Calculated properties

- Au2ScYGe2 (#156), (11-20) surface, 8.7 Å film: PBEsol γ_surf 1.4 J m⁻²
- SrHOBr (#186): PBEsol formation energy -2.1 eV/atom
- L10 PtCo: optPBE-vdW N(E) within ~0.4 eV of EF 1.236 states/eV per atom, electron spin polarization in an energy window around EF -59.52 %, largest atomic spin magnetic moment 1.885 μB; vs lab value: ordered moment = 1.7 μB (for Co, on a powder)
- PbCdAs2 (#122), neutral vacant As site, 32-atom cell: r2SCAN mean outward relaxation of the nearest neighbours around the defect 0.046 Å, largest atomic shift in the host crystal 0.558 Å
- VW3C4 (Fmm2): PBEsol formation energy -0.2 eV/atom
- SnNb3S6 (#182): AM05 N(E) within ~0.4 eV of EF 0.340 states/eV per atom
- Zn4Pt5Sc (#123): r2SCAN+SOC (remark: doubtful: it includes the strain energy of another functional's geometry) formation energy -0.7 eV/atom
- VCuO3 (#8), (0 1 0) surface, 6.3 Å film: PBEsol mean nearest-neighbour distance 1.716 Å, z_max − z_min of the slab's atomic positions 5.292 Å, smallest interatomic separation 1.650 Å